AuSnSb (P3m1), at 6 GPa by DFT (LDA) -> average volume per atom 22.2 A^3/atom
ordered Sn₀.₅Ge₀.₅ (P3̄m1), at 1 GPa by optB88-vdW -> average volume per atom 30.2 A^3/atom
K₂Pd₃Te₄ (Fmmm) by DFT-PBEsol -> average volume per atom 28.9 A^3/atom
Cu₄Sn (I4/m), +0.8% biaxial strain parallel to (001) by PET-MAD-S 1.6 (machine-learned potential) -> average volume per atom 13.6 A^3/atom
IrPtGe₄ (P4/mmm) by DFT (r2SCAN) -> average volume per atom 17.6 A^3/atom
In₄AlN₃Sb₂ (Imm2) by PET-OMat-S (machine-learned potential) -> average volume per atom 21.5 A^3/atom
CaMgAgGa (F4̄3m) by MS2 -> average volume per atom 21.1 A^3/atom
RuGe2 (I4/mcm) by DFT (r2SCAN) -> average volume per atom 15.5 A^3/atom
AuAg₃ (I4/mmm) by EAM (force field) -> average volume per atom 16.8 A^3/atom
BiSc3Se6 (Pm) by HSE06+D3(BJ) -> average volume per atom 23.9 A^3/atom
CaYPt₄In₂ (P6̄m2) by DFT (r2SCAN) -> average volume per atom 20.3 A^3/atom
SrCu₂Te₂ (I4/mmm), uniaxial strain ε = +1.2% along [100] by HSE12s+SOC -> average volume per atom 25.2 A^3/atom
MnPdO₄ (P1̄) by vdW-DF-cx -> average volume per atom 10.8 A^3/atom
WPt₄ (I4/m) by optB86b-vdW -> average volume per atom 15.3 A^3/atom
SrCa₂O₃ (P3̄m1) by SOGGA11 -> average volume per atom 15.7 A^3/atom
NbSi₅Mo₂Ru₄ (I4/mmm) by hybrid DFT (HSE06) -> average volume per atom 13.2 A^3/atom
Ba2PdCuAl6 (R-3m) by HISS -> average volume per atom 22.7 A^3/atom
B11 TiAg, uniaxial strain ε = +1.6% along [110] by MACE-MPA-0 (machine-learned potential) -> average volume per atom 17.6 A^3/atom [expt.: unstrained TiAg (P4/mmm): volume 17.17 Å³/atom (diffraction)]
TiPdPt (P6₃/mmc) by PET-OMAD-S (machine-learned potential) -> average volume per atom 15.0 A^3/atom
BeZnTe₂ (R3m), +2.4% biaxial strain parallel to (0001) by MACE-MPA-0 (machine-learned potential) -> average volume per atom 27.2 A^3/atom
Cs₂SrMnI₂Br₄ (I4/mmm) by DFT (r2SCAN) -> average volume per atom 39.5 A^3/atom
Ta₂Co (I4/mcm) by hybrid DFT (HSE06) -> average volume per atom 15.2 A^3/atom [expt.: volume 15.49 Å³/atom (diffraction)]
MgCd2Te3 (Cmc21), -0.75% uniaxial strain along [001] by r2SCAN+D3(BJ) -> average volume per atom 34.0 A^3/atom
nickel monosilicide (NiSi) (Pmmn) by DFT (r2SCAN) -> average volume per atom 11.3 A^3/atom [expt.: NiSi (Pnma): volume 12.15 Å³/atom (diffraction)]